First-principles data

CaPdInGe (R3m) / vdW-DF2 / cell volume per atom: 25.8 Å^3/atom
H2MnO2 (C2/m), (001) biaxial strain, ε = -1% / rev-vdW-DF2 / cell volume per atom: 8.7 Å^3/atom [expt.: unstrained H2MnO2 (P-3m1): volume 8.20 Å³/atom (300 K, diffraction)]
Hg2SnSiP4 (Aem2) / PET-MAD-S 1.6+D3(BJ) (machine-learned potential) / cell volume per atom: 22.9 Å^3/atom
scheelite-type CaMoO4 / r²SCAN+rVV10 / cell volume per atom: 12.7 Å^3/atom [expt.: volume 12.98 Å³/atom (diffraction)]
GaBiV2O8 (P-1) / DFT (r2SCAN) / cell volume per atom: 11.7 Å^3/atom
In2AlP3 (C2/m), +1.5% biaxial strain in the (001) plane / WC / cell volume per atom: 19.7 Å^3/atom
Co6NiTa2Ti2 (P3m1) / hybrid DFT (HSE06) / cell volume per atom: 12.6 Å^3/atom
IrCu4Al5 (P4/mmm) / vdW-DF3-opt1 / cell volume per atom: 13.1 Å^3/atom
kagome FeGe, uniaxial [0001] strain of -3% / DFT (r2SCAN) / cell volume per atom: 14.4 Å^3/atom [expt.: unstrained FeGe (P213): volume 12.89 Å³/atom (diffraction)]
SrCaMg2Zn2Ge4 (C222), -1% uniaxial strain along [001] / DFT (r2SCAN) / cell volume per atom: 21.0 Å^3/atom
Sr2Au6In (Fm-3m), at 1.5 GPa / DFT (PBEsol) / cell volume per atom: 22.7 Å^3/atom
BiSbTe3 (C2/m) / DFT (LDA) / cell volume per atom: 32.1 Å^3/atom